At the r²SCAN level, Heusler SnPd2Y shows a density of states within about 0.2 eV of the Fermi level of 0.478 states/eV per atom, a mean Fermi velocity of 5.476 10⁵ m/s, a Drude plasma energy (mean over directions) of 4.558 eV and a resistivity times mean free path, ρλ (mean over directions) of 14.27 10⁻¹⁶ Ω m². At the MS-B86bl level, the manganese aluminum carbide Mn4AlC (I422) shows a volume of 10 Å³ per atom. According to PET-OMAD-S (machine-learned potential), the hafnium cobalt nickel silicide HfCoNiSi3 (R3m) (-1% equibiaxial strain in (0001)) (remark: without LO-TO splitting) has a highest zone-center phonon frequency of 352 cm⁻¹. According to DD-RSH-CAM, Sr2AgAuO4 (C2/m) has a calculated band gap of 2.2 eV. At the GGA-PBEsol level, intermetallic TiZr2Zn3 (P4/mmm) shows a lowest optical phonon at the zone centre (negative if imaginary) of 105.6 cm⁻¹. According to CHGNet 0.3.0 (machine-learned potential), intermetallic YRhIn2 (Cmcm) (remark: without LO-TO splitting) has a highest zone-center phonon frequency of 124 cm⁻¹. At the GGA-PBEsol level, AlGa4Sb4As (Imm2) shows a volume of 28 Å³ per atom. According to GGA-PBEsol, the cesium gold telluride CsAu3Te2 (P-3m1) has a bulk modulus of 12 GPa. In the lab, LiNb3O8 (P21/c) at ambient pressure shows a volume of 11.40 Å³/atom (diffraction). At the PET-OMAD-S (machine-learned potential) level, lithium triniobate (LiNb3O8) (Cm) (under 8 GPa) shows a volume of 12 Å³ per atom. At the TASK level, the yttrium scandium indium nitride YScIn2N4 (I4/mmm) (remark: doubtful: the result may have an error that comes from the set-up or the analysis) shows a calculated smallest direct gap of 1.114 eV. According to WC, ScBa2O3Cl (P4/nmm) has a calculated smallest direct gap of 3.940 eV. According to PET-MAD-S 1.6 (machine-learned potential), ZnCu2SiS2Te2 (C2) (+1.5% equibiaxial strain in (001)) has a volume of 22 Å³ per atom.